DFT results

| Compound | Symmetry | Case | experiment | Theory | Remark | Result |
|---|---|---|---|---|---|---|
| wurtzite-structure ZnO with 25% of its cation sites occupied by Cd | - | (0001) layer biaxially strained by -1%, one Zn36Cd12O48 quasirandom cell, no configurational averaging | - | r²SCAN | not checked against measurements | lattice constant a 3.297 Å; unit-cell parameter c 5.383 Å |
| polar orthorhombic (Pca21) ZrO2 with La on 6.25% of the cation sites and Nb on 6.25% of the cation sites | - | (001) film at 0% biaxial strain, one quasi-random Zr28La2Nb2O64 cell | - | r²SCAN | not checked against measurements | lattice constant a 5.312 Å; unit-cell edge b 5.108 Å; unit-cell parameter c 5.132 Å |
| rutile TiO2 with 1 Y for Ti and 1 interstitial H in 16 formula units | - | lowest arrangement found, stress-free, space group P1, the ideal rutile cell's axes a ≤ b | - | LDA | not checked against measurements; the rutile cell can't hold a distortion that may lower it | a 4.534 Å; cell parameter along the b axis 4.632 Å; c-axis length 2.959 Å; Vf.u. 31.07 Å^3; largest absolute difference between a cell angle and 90° 0.8 deg |
| ZrO2 in the polar orthorhombic Pca2_1 structure with La replacing 12.5% and Ge replacing 6.25% of the cations, charge-balanced by vacancies on 3.12% of the O sites | - | zero pressure, one Zr26La4Ge2O62 SQS | - | GGA-PBEsol | not checked against measurements; the polar phase is strongly distorted; a more distorted form of the stress-free polar phase is lower | lattice constant a 5.300 Å; unit-cell edge b 5.133 Å; unit-cell parameter c 5.149 Å |
| NiAl | Pm-3m, no. 221 | held under 4 GPa hydrostatic compression | NiAl (B2, Pm-3m) at ambient pressure: a = 2.887 Å | RPBE | - | a 2.891 Å |
| Mg and Sn co-doped wurtzite AlN (25% and 25% of cation sites, respectively) | - | zero pressure, one Al24Mg12Sn12N48 SQS | - | r2SCAN+rVV10 | not checked against measurements | lattice constant a 3.262 Å; unit-cell parameter c 5.210 Å |
| o-ZrO2:Si (Pca2₁, 12.5% of cations) with the dopants filling successive neighbouring cation planes stacked along [100] | - | Zr28Si4O64 supercell, zero stress | - | r2SCAN+rVV10 | not checked against measurements | lattice constant a 5.205 Å; unit-cell edge b 5.016 Å; unit-cell parameter c 5.059 Å |
| h-BN-like Al0.83Sc0.17N with 4.17% La substitution on the cation sublattice, layers constrained to be planar | - | zero pressure, one Al38Sc8La2N48 SQS | - | GGA-PBEsol | not checked against measurements | lattice constant a 3.418 Å; unit-cell parameter c 4.277 Å |
| LuAuSi | P-6m2, no. 187 | - | a = 4.267, c = 7.151 Å (diffraction) | r²SCAN | - | a 4.280 Å; c-axis length 7.187 Å |
| La4Al5Br2 | Cmmm | axes c < a < b | a = 16.115, b = 17.206, c = 4.328 Å (diffraction, on the paper's own axes) | r²SCAN | - | a 16.272 Å; unit-cell edge length b 17.318 Å; c-axis length 4.367 Å |
| CaPtSb | Pnma, no. 62 | lattice parameters b < a < c | - | r²SCAN | - | a 7.378 Å; unit-cell edge length b 4.597 Å; c-axis length 7.901 Å |
| polar orthorhombic (Pca21) HfO2 with Mn on 3.12% of the cation sites and compensating vacancies on 1.56% of the O sites | - | stress-free, one quasi-random Hf31MnO63 cell | - | GGA-PBEsol | not checked against measurements | lattice constant a 5.224 Å; unit-cell edge b 5.014 Å; unit-cell parameter c 5.054 Å |
| In and Lu co-doped wurtzite AlN (4.17% and 4.17% of cation sites, respectively) | - | zero pressure, one Al44In2Lu2N48 SQS | - | LDA | not checked against measurements | lattice constant a 3.130 Å; unit-cell parameter c 4.992 Å |
| polar orthorhombic ZrO2 with Ce substituting for 6.25% of the cations | - | (111) layer biaxially strained by -2%, one Zr30Ce2O64 quasirandom cell, no configurational averaging | - | LDA | not checked against measurements | lattice constant a 5.178 Å; unit-cell edge b 5.014 Å; unit-cell parameter c 5.036 Å |
| wurtzite AlN with Ca on 4.17% of the cation sites and Hf on 4.17% of the cation sites | - | stress-free, one quasi-random Al44Ca2Hf2N48 cell | - | GGA-PBEsol | not checked against measurements | lattice constant a 3.162 Å; unit-cell parameter c 5.012 Å |
| B19 WIr | - | lattice parameters b < a < c | a = 4.452, b = 2.76, c = 4.811 Å (diffraction, on the paper's own axes) | RPBE | - | a 4.500 Å; unit-cell edge length b 2.795 Å; c-axis length 4.875 Å |
| disordered A1 (fcc) phase of Cu0.917Zn0.083 | - | - | - | r²SCAN | - | lattice constant a 3.592 Å; Cu-Cu bond length (average) 2.538 Å; mean Cu-Zn bond length 2.551 Å; Zn-Zn bond length (average) 2.618 Å |
| ZrMoSi | Pnma, no. 62 | lattice parameters b < a < c | - | r²SCAN | - | a 6.979 Å; unit-cell edge length b 3.526 Å; c-axis length 8.218 Å |
| AlN constrained to the flat-layered hexagonal structure and containing 6.25% Be on a cation basis plus compensating V_N on 2.08% of the N sublattice | - | zero pressure, one Al45Be3N47 SQS | - | GGA-PBEsol | not checked against measurements | lattice constant a 3.288 Å; unit-cell parameter c 4.144 Å |
| ZrO2:Sn (polar orthorhombic, Pca2_1) with Sn on 6.25% of cation sites and 1.56% of O sites vacant, the vacancies uncompensated | - | zero pressure, one Zr30Sn2O63 SQS | - | LDA | not checked against measurements | lattice constant a 5.224 Å; unit-cell edge b 5.008 Å; unit-cell parameter c 5.042 Å |
| gadolinium-doped TiO2 anatase (2 Gd in place of titanium and 1 vacant oxygen site in 16 formula units) | - | relaxed to zero stress, lowest-energy configuration sampled, SG P1, axes as in ideal anatase, a ≤ b | - | LDA | not checked against measurements; the anatase cell is probably only metastable | a 3.746 Å; cell parameter along the b axis 3.773 Å; c-axis length 9.983 Å; Vf.u. 35.28 Å^3; largest absolute difference between a cell angle and 90° 0.3 deg |
| CaNiH3 | Pm-3m, no. 221 | - | a = 3.552 Å (powder) | r²SCAN | - | a 3.499 Å |
| random wurtzite Al0.917Sc0.083N alloy | - | - | - | r²SCAN | - | lattice constant a 3.146 Å; lattice constant c 4.993 Å; mean Al-N bond length 1.897 Å; mean N-Sc bond length 2.057 Å |
| cubic rocksalt (B1) Al0.83Sc0.17N with 8.33% yttrium substitution on the cation sublattice | - | zero pressure, one Al36Sc8Y4N48 SQS | - | LDA | not checked against measurements | lattice constant a 4.184 Å |
| perovskite-phase SrTiO3 | - | (111) film clamped to the lattice of CaRuO3, space group P-1, pseudocubic axes a ≤ b ≤ c | - | r2SCAN+rVV10 | not checked against measurements | a 3.853 Å; cell parameter along the b axis 3.864 Å; c-axis length 3.866 Å; Vf.u. 57.51 Å^3; avg. ∠M–X–M (X = anion linking MX₆ octahedra) 171.2 deg; largest absolute difference between a cell angle and 90° 1.4 deg |
| polar orthorhombic (Pca21) ZrO2 with Sc on 6.25% of the cation sites and V on 6.25% of the cation sites | - | stress-free, one quasi-random Zr28Sc2V2O64 cell | - | r2SCAN+rVV10 | not checked against measurements | lattice constant a 5.298 Å; unit-cell edge b 5.037 Å; unit-cell parameter c 5.075 Å |
| layered hexagonal (held flat) AlN with Zr on 18.8% of the cation sites and compensating vacancies on 6.25% of the cation sites | - | stress-free, one quasi-random Al36Zr9N48 cell | - | LDA | not checked against measurements | lattice constant a 3.369 Å; unit-cell parameter c 4.246 Å |
| (110)-stacked superlattice of MgO and BeO, both in the sodium chloride structure | - | period of 2 + 1 cation planes, relaxed to zero stress, P21/m symmetry, axes apc ≤ bpc | - | GGA-PBEsol | not checked against measurements | a 4.106 Å; cell parameter along the b axis 4.106 Å; c-axis length 4.331 Å; Vf.u. 18.20 Å^3; largest absolute difference between a cell angle and 90° 2.5 deg |
| zinc blende Al0.83Sc0.17N with Lu on 16.7% of the cation sites | - | stress-free, one quasi-random Al32Sc8Lu8N48 cell | - | r²SCAN | not checked against measurements | lattice constant a 4.576 Å |
| C | Fd-3m | - | a = 3.568 Å (diamond, 293 K) | RPBE | - | a 3.588 Å |
| polar orthorhombic (Pca21) Hf0.5Zr0.5O2 with Ca on 6.25% of the cation sites and compensating vacancies on 3.12% of the O sites | - | (111) film at +2% biaxial strain, one quasi-random Hf15Zr15Ca2O62 cell | - | GGA-PBEsol | not checked against measurements | lattice constant a 5.279 Å; unit-cell edge b 5.083 Å; unit-cell parameter c 5.127 Å |
| Pd8In2Se | P4/mmm, no. 123 | - | a = 4.005, c = 10.952 Å (powder diffraction) | r²SCAN | - | a 4.029 Å; c-axis length 11.041 Å |